Pb2HfSnO6 (P4/mmm, no. 123) was studied in HSE06@PBE, where its computed lowest direct band-gap energy E_dir equals 3.587 eV. Within HSE06@PBE, CdZnIn4O8 (F-43m, no. 216) ([001] axis strained by +1.5%, remaining dimensions unchanged) is found to have a computed lowest direct band-gap energy E_dir of 2.558 eV. Within B3LYP, BNbO4 (Cmmm) (on the lattice of BVO4) is found to have a computed lowest direct band-gap energy E_dir of 0.989 eV. Within PBE0, Pb3ZrTi2O9 (P4mm, no. 99) (ε_[001] = +1.6%, uniaxial) is found to have a computed lowest direct band-gap energy E_dir of 4.592 eV. Within DFT (PBE), MgZn2S3 (P3m1, no. 156) is found to have a computed lowest direct band-gap energy E_dir of 2.231 eV. In4P2AsSb (P-4m2, no. 115) (under biaxial strain of -0.75% in the (001) plane) was studied in hybrid DFT (HSE06), where its computed lowest direct band-gap energy E_dir equals 0.420 eV. CSi2O6 (C222, no. 21) was studied in hybrid DFT (HSE06), where its computed lowest direct band-gap energy E_dir equals 8.054 eV. Within r2SCAN+D4, KMgSb (P4/nmm, no. 129) is found to have a computed lowest direct band-gap energy E_dir of 1.737 eV. La2GeSiO7 (Cm, no. 8) was studied in mBJ, where its computed lowest direct band-gap energy E_dir equals 5.232 eV. Mg7ZnO8 (P2/m, no. 10) (P = 4.5 GPa) was studied in PBE0@PBE, where its computed lowest direct band-gap energy E_dir equals 6.449 eV. Ba3ZrTi2O9 (P4/mmm, no. 123) was studied in DFT (r2SCAN), where its computed lowest direct band-gap energy E_dir equals 2.329 eV. Within HSE06@PBE, cubic CdF2 is found to have a computed lowest direct band-gap energy E_dir of 5.755 eV. Experiment gives it a smallest direct gap of 8.7 eV. Ge2OF2 (C2/m, no. 12) (under biaxial strain of -1.5% in the (001) plane) was studied in mBJ, where its computed lowest direct band-gap energy E_dir equals 4.025 eV. Within r2SCAN+rVV10, NaLi2Sc3N3Cl3 (Cm, no. 8) is found to have a computed lowest direct band-gap energy E_dir of 3.932 eV. CdSnO2 (P4/nmm, no. 129) was studied in DFT (r2SCAN), where its computed lowest direct band-gap energy E_dir equals 1.457 eV. PbF2 (Fm-3m, no. 225) was studied in GW (G₀W₀@PBE), where its computed lowest direct band-gap energy E_dir equals 6.555 eV. When PbF2 (Fm-3m) is measured, the band gap is 5.0 eV (cubic). MgTe (P6422, no. 181) was studied in DFT (PBEsol), where its computed lowest direct band-gap energy E_dir equals 1.548 eV. In experiments on MgTe (F-43m), the band gap is 3.5 eV (quoted in the Experimental column of Table 1). A two-dimensional structure of WMoS2Te2 was studied in DFT (PBE) (remark: doubtful: the gap is so narrow that the bands may be crossed or inverted), where its computed lowest direct band-gap energy E_dir equals 0.195 eV. Within RPBE, Mg2STe (P3m1, no. 156) (+2% equibiaxial strain in (0001), other strain components zero) is found to have a computed lowest direct band-gap energy E_dir of 1.701 eV. Within HSE06@PBE, ZrSSe (P-3m1, no. 164) (at the lattice parameters of SnSSe) is found to have a computed lowest direct band-gap energy E_dir of 2.177 eV. WMo3S6Se2 (Cm, no. 8) was studied in DFT-LDA, where its computed lowest direct band-gap energy E_dir equals 1.396 eV. rhombohedral NaNbO3 (R3c, no. 161) was studied in TPSS, where its computed lowest direct band-gap energy E_dir equals 2.965 eV. Experimentally, NaNbO3 (Pbcm) has a smallest direct gap of 4.45 eV (295 K, spectroscopic ellipsometry). Within GW (G₀W₀@PBE), cassiterite (SnO2) is found to have a computed lowest direct band-gap energy E_dir of 2.404 eV. In the lab, it shows a band gap of 3.8 eV (rutile, powder, UV-vis-NIR diffuse reflectance). Within DFT (PBEsol), InScAl2N4 (Pm, no. 6) is found to have a computed lowest direct band-gap energy E_dir of 2.085 eV.